compound; symmetry; system; measured; theory; remark; result
GaBiO₃(001) surface; C2/m, no. 12; 13.8 Å thick layer; -; DFT (PBE); -; surface energy 0.3 J/m²
SnCuAg₂(100) surface; P2₁/m, no. 11; 9.8 Å thick layer; -; DFT (PBE); -; work function 4.2 eV
VTiO₄; Pc, no. 7; -; -; DFT (PBEsol); -; formation energy -2.8 eV per atom
GeSi3O8; C2; neutral Cu interstitial, 24-atom cell; -; DFT (r2SCAN); -; largest shift of a host atom 0.867 Å
InKS₂(112̄0) surface; R3̄m, no. 166; 5.9 Å thick layer; -; DFT (PBEsol); doubtful: it includes the strain energy of another functional's geometry; surface energy 0.4 J/m²
InN (indium nitride); -; (101̄0)-oriented surface, 6.1 Å thick layer; InN (P63mc): electron affinity 5.8 eV; DFT (r2SCAN); -; electron affinity 4.5 eV
Zr2CN; R-3m; -; -; DFT (PBEsol); -; volume 12 Å³ per atom
AlGaN₂; -; (112̄0) slab, ≈8 Å thick, Ga → B substitution at the outermost Ga sites; -; DFT (PBE); -; electron affinity 3.2 eV
Mg₃CdS₂Se₂; Cmm2, no. 35; -; -; PET-OMat-S (machine-learned potential); -; formation energy -1.2 eV per atom
ZnMg₄O₅; C2/m, no. 12; Ag_Mg defect (site 1 of 2), on 1 of 12 sublattice sites; -; DFT (PBEsol); -; "net spin moment of the cell 0.999 μB; largest spin moment on one atom 0.386 μB"
Hf2ZrN2; P2/m; -; -; PW91; doubtful: it includes the strain energy of another functional's geometry; formation energy -1.5 eV per atom
CsCl-type RuSi; Pm-3m; neutral Ru vacancy, 32-atom cell, Si-rich; -; WC; doubtful: it includes the strain energy of another functional's geometry; formation energy 0.8 eV
AlScYN₃; P1, no. 1; Zr_Sc defect (site 2 of 2), on 1 of 4 sublattice sites; -; SevenNet-l3i5+D3(BJ) (machine-learned potential); -; substitution energy 0.5 eV
BaSrH₄(101) surface; P4/mmm, no. 123; 7.1 Å thick layer; -; HSEsol; -; electron affinity 2.1 eV
Al₅NiW₂; P4/mmm, no. 123; V_Al⁰ defect (next to 6 Al, 2 Ni and 4 W), pure-element reservoirs, 32-atom supercell; -; DFT (PBEsol); -; formation energy 2.9 eV
GeSSe; P3m1, no. 156; -; -; PBE+D3(BJ); -; "lattice constant a 3.502 Å; lattice constant c 11.72 Å"
GeBrI; P3m1, no. 156; V_I⁰ defect, calculated in a cell of 27 atoms; -; rev-vdW-DF2; -; "mean outward shift of the defect site's first shell of neighbours -0.193 Å; largest shift of a host atom 0.270 Å"
hcp lithium; -; -; -; DFT (PBE); -; density of states within about 0.4 eV of the Fermi level 0.454 states/eV per atom
HfTi₂CN₂(110) surface; I4/mmm, no. 139; 4.4 Å thick layer; -; DFT (PBEsol); -; "mean distance to the nearest neighbour 2.082 Å; distance between the film's outermost nuclei 2.283 Å; shortest distance between two atoms 2.028 Å"
InAgTi₂(110) surface; P4mm, no. 99; 4.6 Å thick layer; -; DFT (LDA); -; work function 4.6 eV
monoclinic HfO2; P21/c; -; smallest direct gap 5.61 eV (monoclinic, powder, 300 K, diffuse reflectance); PW91; -; theoretical smallest direct gap 4.065 eV
Ga₃AsSb₂; Imm2, no. 44; Ge_Ga defect (next to 2 As and 2 Sb), on 1 of 15 sublattice sites; -; DFT (PBEsol); -; substitution energy 1.0 eV
In2SeS; P3m1; Cd substituting for In (site 3 of 4), 1 in 16; -; DFT (LDA); doubtful; "net spin moment of the cell 0.476 μB; largest spin moment on one atom 0.040 μB"
Ta₂O₅ (tantalum pentoxide); Cmmm, no. 65; (010)-oriented surface, 19.4 Å thick layer; bulk Ta2O5 (phase not stated): band gap 4.2 eV (300 K); r2SCAN+rVV10; -; theoretical band gap 1.4 eV